[LDA] AlAgS2 (Pna21), at p = 6 GPa: calculated E_g (direct) = 2.209 eV; vs measured: AlAgS2 (I-42d) at ambient pressure: band gap 3.19 eV (single crystal, 300 K, thermoreflectance)
[DSH] Rh2O3(II)-type Ga2O3, +1% biaxial strain parallel to (010), zero out-of-plane strain: calculated E_g (direct) = 5.431 eV; vs measured: unstrained Ga2O3 (β, C2/m): smallest direct gap 4.9 eV (ARPES)
[HSE06+D3] Al2Cd2Se5 (P-3m1): calculated E_g (direct) = 1.341 eV
[M06-SX] HgI (I4/mmm): calculated E_g (direct) = 3.026 eV
[HSE06@PBE] InBN2 (P-4m2), at 3 GPa: calculated E_g (direct) = 2.007 eV
[HSE] LaY3Pd4O10 (Pm), +1.2% biaxial strain in the (001) plane: calculated E_g (direct) = 2.900 eV
[HSE12s] AlGa2ScN4 (Pmm2): calculated E_g (direct) = 4.115 eV
[DD-r2SCANH] GaCsTe2 (C2/c): calculated E_g (direct) = 3.055 eV
[rMS-RPBEl] AgCaP (P63/mmc): calculated E_g (direct) = 0.287 eV
[BLYP] ordered MgSe0.5Te0.5 (P3m1), at p = 4.5 GPa: calculated E_g (direct) = 2.087 eV
[DD-RSH-CAM] thortveitite-type Sc2Ge2O7, (100) plane strained biaxially by +3%: calculated E_g (direct) = 7.911 eV
[rSCAN] Li2Sr2PAs (P-6m2): calculated E_g (direct) = 1.750 eV
[HSE] Hf2CN4 (P-3m1): calculated E_g (direct) = 3.822 eV
[HSE] ordered GaP0.6As0.4 (I-4m2): calculated E_g (direct) = 2.084 eV; vs measured: GaP0.6As0.4 (alloy, F-43m): smallest direct gap 2.16 eV (polycrystal, 1e+17 carriers per cm³, 300 K, electroreflectance)
[B1WC] InPS2Se2 (P1): calculated E_g (direct) = 3.143 eV
[DSH] palmierite-type Nb2Ba3O8, (10-10) plane strained biaxially by -1%: calculated E_g (direct) = 7.702 eV
[HSE] TiO2 (I4/m), on the lattice of GeO2: calculated E_g (direct) = 4.602 eV; vs measured: unstrained TiO2 (anatase, I41/amd): smallest direct gap 3.5 eV
[LDA] AlSiSe (R-3m): calculated E_g (direct) = 1.294 eV
[LDA] CrCu2S4 (I-42m), at p = 4 GPa: calculated E_g (direct) = 0.590 eV
[SCAN0] NaLaS2 (R3m): calculated E_g (direct) = 4.590 eV
[PBEsol0] LuNaO2 (P63/mmc): calculated E_g (direct) = 5.906 eV
[r2SCANh] CsRbPb2STe2 (Cm), +1.8% shear strain between [001] and [010]: calculated E_g (direct) = 1.965 eV
[HSE] Si6CSn2Ge3 (C2), +0.8% biaxial strain in the (001) plane: calculated E_g (direct) = 0.482 eV
[DD-RSH-CAM] In2Al4P5As (P3m1), on the lattice of Ga2Al4P5As: calculated E_g (direct) = 2.913 eV